* B1 MgSe: PBE formation energy from the elements -1.24 eV atom⁻¹ [experiment: formation enthalpy -272 kJ/mol (NaCl type (B1), 298 K)]
* rhombohedral LiSbS3 in R3c: PET-OMAD-S+D3(BJ) (machine-learned potential) volume 19.0 Å^3/atom
* tetragonal ZrCd in P4/nmm: MACE-MPA-0 (machine-learned potential) volume 22.3 Å^3/atom
* ScVTe10, two-dimensional crystal, in-plane strain: -1.6%, biaxial: PBE net magnetization 0.06 μB/atom
* orthorhombic MoIn4 in Immm: RPBE net magnetization 0.27 μB/atom
* hexagonal MgCo6P4 in P-6m2: LAK volume 11.4 Å^3/atom [experiment: volume 11.62 Å³/atom (diffraction)]
* tetragonal RuVO4 in P-421m: PBE volume 10.2 Å^3/atom
* tetragonal SrNi2As2 in I4/mmm, biaxially strained by +2% in the (001) plane: RPBE volume 19.5 Å^3/atom
* orthorhombic LiNi3Cu3Ga in Amm2, lattice parameters set to LiNi3Cu3Sn values: PBEsol electronic density of states near the Fermi level (within about 0.2 eV) 0.582 states/eV per atom
* C54 TiSi2 in Fddd, under uniaxial strain of -1.2% in the [010] direction: PET-MAD-S 1.6 (machine-learned potential) volume 13.7 Å^3/atom [experiment: unstrained TiSi2 (Fddd): volume 14.14 Å³/atom (diffraction)]
* trigonal SiC in P3m1: PBE+D3 m_e* 0.36 mₑ [experiment: SiC (phase not stated): electron mass 0.6 m_e (mean value)]
* trigonal MoSSe in P3m1: rVV10 density 5.819 g/cm³, mean distance to the closest neighbouring atom 2.495 Å, unit cell dimension a 3.294 Å, cell parameter along the c axis 6.286 Å, mean Mo-site bond distance (CN = 6) 2.522 Å
* monoclinic TiGeSi in C2/c, biaxially strained by +0.8% in the (001) plane: PBEsol volume 14.9 Å^3/atom
* tetragonal MgSnSTe in P4/mmm: MACE-MPA-0 (machine-learned potential) (remark: without LO-TO splitting) maximum zone-center phonon frequency (no LO-TO splitting) 204 cm^-1
* GaN: HSE06@PBE theoretical energy band gap 2.94 eV [experiment: band gap 3.4 eV (bulk)]
* orthorhombic GePt3S4 in Pmmm, lattice parameters set to SnPt3S4 values: LDA mean distance to the closest neighbouring atom 2.344 Å, mean Ge-site bond distance (CN = 4) 2.558 Å
* tetragonal InGa4As5 in I-4: PBEsol0 theoretical minimum direct energy gap 1.686 eV [experiment: Ga0.8In0.2As (alloy, F-43m): band gap 1.13 eV (film, 300 K, direct, epitaxial single crystal on (100) GaAs, n = 1e17 to 1e18 cm-3, electroreflectance)]
* Au2ZnHfS4 in I-42m: r2SCAN (remark: doubtful) harmonic average of the effective mass of holes over crystal directions 3.961 mₑ
* monoclinic Mn3FeP4 in Pm: PBE formation energy from the elements -0.64 eV atom⁻¹
* rhombohedral NiO in R-3m: PBE+U incompressibility 199 GPa [experiment: bulk modulus 173.7 GPa (298 K, Voigt-Reuss-Hill average of measured pseudocubic elastic constants)]
* orthorhombic FeNi2 in Cmmm, biaxially strained by -1.5% in the (100) plane: PET-OMat-S (machine-learned potential) strain energy per atom 3.358 meV atom⁻¹, half-trace of the in-plane stress tensor (compression negative) -3.386 GPa
* trigonal Ga4TeSeS2 in P3m1, biaxially strained by +1.6% in the (0001) plane: SevenNet-0+D3(BJ) (machine-learned potential) (remark: without LO-TO splitting) maximum zone-center phonon frequency (no LO-TO splitting) 280 cm^-1
* baddeleyite TiO2: PBEsol theoretical energy band gap 2.20 eV [experiment: TiO2 (anatase, I41/amd): band gap 3.3 eV]
* rhombohedral InGa3O6 in R3, biaxially strained by +1% in the (0001) plane: PET-OMAD-S+D3(BJ) (machine-learned potential) volume 10.4 Å^3/atom